- SrZrO3 (Pmc21): GGA-PBEsol volume 13.8 Å³/atom [expt.: SrZrO3 (Pnma): volume 13.79 Å³/atom (diffraction)]
- GaAl3Ca4As4O4 (No. 8): r²SCAN formation energy -2.01 eV/atom